[WC] AuIn2SnBi (P3m1): ΔE_f = -0.06 eV atom⁻¹
[HSE06 hybrid DFT] SbInF6 (R-3) (remark: doubtful: it relaxed to a cell whose proportions differ from the given one's by over 8%): electron effective mass = 0.51 m_0
[HSE06+D3] ordered Sc2Se1.5Te1.5 (R-3m): mean atomic volume = 27.3 Å^3/atom
[CHGNet 0.3.0 (machine-learned potential)] Nb2TiMo (P4/mmm): mean atomic volume = 17.3 Å^3/atom
[r2SCAN+rVV10] VSn2TaO8 (Immm): ΔE_f = -2.43 eV atom⁻¹
[DFT (PBEsol)] SnSi2 (Imma): D(E) averaged from about 0.2 eV below to about 0.2 eV above E_F = 0.427 states/eV per atom
[PET-MAD-S 1.6+D3(BJ) (machine-learned potential)] LaTaN2O (Fmmm), +0.75% biaxial strain in the (001) plane: strain energy per atom = 1.749 meV per atom, direction-averaged in-plane stress σ_ip (positive for tension) = 2.804 GPa
[r2SCAN+rVV10] HfTi2Cr2N5 (R3m), +1.6% biaxial strain in the (0001) plane: D(E) averaged from about 0.2 eV below to about 0.2 eV above E_F = 0.261 states/eV per atom, spin polarization near the Fermi level = -12.70 %, maximum local spin moment = 2.537 Bohr magnetons
[HSE06 hybrid DFT] Gd2CN2O2 (P-3m1): calculated energy gap = 4.97 eV
[r2SCAN meta-GGA] BaPbSc4O8 (Pm): electron effective mass = 1.75 m_0
[SG4] YZnAl (P6_3/mmc), -2.4% biaxial strain in the (0001) plane: mean atomic volume = 19.7 Å^3/atom
[HSE06 hybrid DFT] Ca3CuN2O (P4/mmm), +3% uniaxial strain along [001], other dimensions held: D(E) averaged from about 0.2 eV below to about 0.2 eV above E_F = 0.385 states/eV per atom, strain energy per atom = 8.807 meV per atom, uniaxial normal stress (compression negative) = 5.917 GPa
[HSE06+D3(BJ)] 6R-tantalum diselenide, +1% uniaxial strain along [11-20]: D(E) averaged from about 0.2 eV below to about 0.2 eV above E_F = 0.439 states/eV per atom, strain energy per atom = 1.031 meV per atom, uniaxial normal stress (compression negative) = 1.660 GPa
[DFT (PBEsol)] MnFe4Pt3Co4 (Pmmm) (remark: doubtful: it relaxed to a cell whose proportions differ from the given one's by over 8%): magnetic moment = 1.78 μ_B/atom
[vdW-DF-C09] K2Ge2Se5 (P2_1/c) (remark: doubtful): hole effective mass (harmonic mean over directions) = 2.176 m_0
[TPSS] Ge6SSe3Te2 (P3m1): calculated energy gap = 0.42 eV
[AM05] monoclinic barium bismuthate (C2/m), +5.4% shear strain between [010] and [100]: calculated minimum direct energy gap = 0.979 eV
[r2SCAN meta-GGA] Zn4ScGaO7 (P6_3/mmc): hole effective mass (harmonic mean over directions) = 1.128 m_0
[DFT (PBEsol)] Mo3RuCN (Imm2), +1% uniaxial strain along [100], other dimensions held: calculated energy gap = 0.00 eV
[r2SCAN meta-GGA] Ag2ZnSnS3Te (Cm), Cm order with 50% unlike pairs: theoretical density = 5.189 g/cm³, average nearest-neighbor distance = 2.452 angstrom, a = 20.46 angstrom, cell length b = 7.906 angstrom, c-axis length = 7.421 angstrom, β (conventional cell) = 93.80 degrees
[r2SCAN meta-GGA] RuCo2Ni2Si10 (R3m), +2.4% uniaxial strain along [0001]: D(E) averaged from about 0.4 eV below to about 0.4 eV above E_F = 0.245 states/eV per atom, strain energy per atom = 5.735 meV per atom, uniaxial normal stress (compression negative) = 6.094 GPa
[PBEsol+DMFT] H2V2O5 (C2/m), +1.2% biaxial strain in the (001) plane: calculated energy gap = 0.00 eV; vs measured: H2V2O5 (C2/m): optical gap = 1.2 eV (nanostructure, absorption onset from reflectance)
[r2SCAN+SOC] LaCuAuSn2 (I-4m2), on the lattice of LaCuAuGe2: D(E) averaged from about 0.2 eV below to about 0.2 eV above E_F = 0.253 states/eV per atom
[DFT (PBEsol)] Hf2TiRu (P4/mmm): θ_D from the mean sound velocity = 304.0 K